First-principles data

NbRu<sub>3</sub>Al<sub>2</sub> (space group No. 65), +3.6% strain along the [001] axis, no transverse cell relaxation
functional: PBEsol
electronic density of states near the Fermi level (within about 0.2 eV): 0.409 states/eV per atom
strain-induced change in total energy: 20.22 meV atom⁻¹
axial stress under uniaxial loading (tensile positive): 12.62 GPa

ordered Zr<sub>0.5</sub>Ti<sub>0.5</sub>Si (space group No. 31), (001) biaxial strain, ε = +2.4%
functional: PW91
electronic density of states near the Fermi level (within about 0.2 eV): 0.310 states/eV per atom

Co3NiSi4 (space group R3), on the lattice of Co3PdSi4
functional: PBE
electronic density of states near the Fermi level (within about 0.2 eV): 0.421 states/eV per atom

BaCo<sub>2</sub>CO (space group No. 69)
functional: RPBE
electronic density of states near the Fermi level (within about 0.2 eV): 0.469 states/eV per atom
maximum atom-resolved spin moment: 0.027 μB

Ti2AuCuSi4 (space group P-4m2), at 5 GPa
functional: r2SCAN
electronic density of states near the Fermi level (within about 0.2 eV): 0.425 states/eV per atom

Ni (space group Fm-3m)
functional: PBEsol
electronic density of states near the Fermi level (within about 0.2 eV): 1.673 states/eV per atom
mean Fermi speed: 2.792 10⁵ m/s
electron spin polarization in an energy window around E<sub>F</sub>: -79.81 %
G<sub>H</sub>: 106.0 GPa
modulus of elasticity (Hill average): 275.2 GPa
elastic stiffness coefficient c<sub>11</sub>: 313.5 GPa
experiment: shear modulus = 80 GPa, Young's modulus = 207 GPa (bulk), C11 = 247 GPa (cubic, single crystal, 298 K)

Pt<sub>3</sub>NiGe<sub>2</sub>Si<sub>2</sub> (space group No. 6), (001) biaxial strain, ε = -3%
functional: LDA
electronic density of states near the Fermi level (within about 0.2 eV): 0.308 states/eV per atom

HfTi<sub>2</sub>Si<sub>3</sub> (space group No. 65)
functional: PW91
electronic density of states near the Fermi level (within about 0.2 eV): 0.522 states/eV per atom

CuAl (space group No. 187)
functional: PBEsol
electronic density of states near the Fermi level (within about 0.2 eV): 0.239 states/eV per atom
mean Fermi speed: 8.261 10⁵ m/s
ħω_p (directional average): 6.298 eV
intraband plasma frequency ω<sub>p</sub> (E ∥ ab): 6.287 eV
c-axis Drude plasma frequency: 6.319 eV
bulk resistivity × MFP, directional mean: 12.60 10⁻¹⁶ Ω m²

La<sub>2</sub>FeAlO<sub>6</sub> (space group No. 123), at 10 GPa
functional: vdW-DF-cx
electronic density of states near the Fermi level (within about 0.2 eV): 0.256 states/eV per atom
electron spin polarization in an energy window around E<sub>F</sub>: -57.48 %

CaMnSi (space group No. 129), under uniaxial strain of -0.75% in the [001] direction
functional: LDA
electronic density of states near the Fermi level (within about 0.2 eV): 0.768 states/eV per atom
electron spin polarization in an energy window around E<sub>F</sub>: -5.43 %
maximum atom-resolved spin moment: 1.870 μB
experiment: unstrained CaMnSi (P4/nmm): ordered moment = 3.3 μB (for Mn, roughly, by neutron diffraction)

PtAgCu<sub>2</sub> (space group No. 166)
functional: PBE
electronic density of states near the Fermi level (within about 0.2 eV): 0.331 states/eV per atom
mean Fermi speed: 8.993 10⁵ m/s